Calculated properties

CaCuAuSn2 in P-1
functional: HSE06
computed Eg: 0.00 eV

Rb4MoS4 in P-43m
functional: HSE06@PBE
computed Eg: 1.44 eV

ZrP12 in Fm-3m
functional: LDA
computed Eg: 0.00 eV

Ag4Cl2IBr in Ama2
functional: r²SCAN0
computed Eg: 3.18 eV

Ti2FeN in R-3m
functional: N12
computed Eg: 0.00 eV

Ga2AlN2As in P3m1, using the Ga2AlN2P cell parameters
functional: LDA (VWN)
computed Eg: 0.00 eV

Al7Sb5As2 in R3m
functional: HSE06
computed Eg: 1.17 eV

TiRu6Si5 in Cmmm
functional: mBEEF
computed Eg: 0.00 eV

ZnCN2 in R-3m, +2% [1-100] uniaxial strain
functional: MN12-SX
computed Eg: 3.36 eV
experiment: unstrained ZnCN2 (I-42d): band gap 4.32 eV (indirect gap)

CoRuSb2 in P21/m
functional: SCAN+rVV10
computed Eg: 0.00 eV

HfZr3Mo2Si4 in Cm
functional: HSE06
computed Eg: 0.00 eV

Pb3MgHg2Te6 in Cmmm
functional: PBEsol
computed Eg: 0.00 eV